[LDA] Sb2SeTe2 (R3m, rhombohedral), sheet, 2 layers (remark: doubtful): E_vac − E_VBM = 4.7 eV
[PBEsol] Mg2CaSb2(10-11) (P-3m1, trigonal), 10.6 Å film: E_vac − E_VBM = 4.9 eV
[PBEsol] ordered ZnS0.5Se0.5(11-20) (P3m1, trigonal), 3.9 Å film: E_vac − E_VBM = 6.1 eV
[HSE06@PBE] ordered Ba0.5Sr0.5F2(100) (P4/nmm, tetragonal), 8.4 Å film: E_vac − E_VBM = 8.2 eV
[PBE] BiGa, (110) film, about 13 Å thick, with Sb for the outermost Bi: E_vac − E_VBM = 4.1 eV
[PBE+D3(BJ)] W2MoS6 (Cm), sheet, 1 layer: E_vac − E_VBM = 5.8 eV
[HSE06@PBE] TaLaO4(010) (Cmc21, orthorhombic), 7.3 Å film: E_vac − E_VBM = 7.6 eV
[PBE] ordered Ga0.6Al0.4P(11-20) (R3m, rhombohedral), 3.9 Å film: E_vac − E_VBM = 5.8 eV
[PBEsol] ordered Zn0.5Hg0.5S0.5Se0.5(11-20) (R3m, rhombohedral), 4.1 Å film: E_vac − E_VBM = 5.7 eV
[PBEsol] B2Te5(100) (I4/m, tetragonal), 7.6 Å film: E_vac − E_VBM = 4.8 eV
[RPBE] SnTl2Cl6(111) (Fm-3m, cubic), 5.9 Å film: E_vac − E_VBM = 7.3 eV
[BLYP+D3(BJ)] ZnSe(110), 8.0 Å film: E_vac − E_VBM = 5.5 eV [observed: ionisation energy 6.82 eV ((110) face)]
[PBEsol] zinc-blende AlP(110), 13.6 Å film: E_vac − E_VBM = 5.7 eV
[PBEsol] InAs, (110) film, about 13 Å thick, with Sb for the outermost As: E_vac − E_VBM = 4.5 eV
[PBE] CsI, (110) film, about 11 Å thick, with Tl for the outermost Cs: E_vac − E_VBM = 5.8 eV
[optB88-vdW] ScInO3(001) (C2/m, monoclinic), 6.6 Å film: E_vac − E_VBM = 6.9 eV
[PBE] Ge(111), 13.3 Å film, hydrogen-capped: E_vac − E_VBM = 4.5 eV
[PBE+D3(BJ)] ordered InSe0.5S0.5 (P3m1, trigonal), sheet, 1 layer (remark: doubtful): E_vac − E_VBM = 6.3 eV
[HSE06@PBE] ordered In0.5Ga0.25Al0.25N(11-20) (P3m1, trigonal), 5.1 Å film: E_vac − E_VBM = 6.0 eV
[PBE0@PBE] 3C-SiC (F-43m), (110) surface, 4.6 Å film, hydrogen-capped: E_vac − E_VBM = 6.2 eV
[HSE06@PBE] β-MgCl2 (P-3m1), sheet, 3 layers: E_vac − E_VBM = 9.1 eV
[HSE06@PBE] SnMg2S3(10-10) (P-3m1, trigonal), 9.8 Å film: E_vac − E_VBM = 4.6 eV
[rVV10] Pt2HfS6 (P-31m, trigonal), sheet, 1 layer: E_vac − E_VBM = 6.3 eV
[PW91] HfO2(100) (P42/nmc, tetragonal), 9.0 Å film: E_vac − E_VBM = 5.0 eV
[r2SCAN+D4] GaIn2Sb3(100) (I-4m2, tetragonal), 9.0 Å film: E_vac − E_VBM = 4.7 eV
[PBE+D3(BJ)] Zn2PBr (P3m1), sheet, 1 layer (remark: doubtful): E_vac − E_VBM = 4.2 eV
[PBEsol] ilmenite-type TiZnO3(11-20) (R-3, rhombohedral), 5.1 Å film: E_vac − E_VBM = 6.9 eV
[SCAN] ordered In0.6Al0.4P0.2As0.8(11-20) (R3m, rhombohedral), 6.3 Å film: E_vac − E_VBM = 5.4 eV
[MS2] GaP(110), 9.6 Å film: E_vac − E_VBM = 5.6 eV [observed: ionisation energy 5.95 eV ((110) face)]
[PBE0@PBE] PbMgO2 (P4mm, tetragonal), sheet, 1 layer (remark: doubtful): E_vac − E_VBM = 5.4 eV
[r2SCAN] Al2CS (R3m), (11-20) surface, 8.6 Å film: E_vac − E_VBM = 4.7 eV
[LDA] BN, Se_N in a sheet, 1 in 16 (remark: doubtful): E_vac − E_VBM = 3.1 eV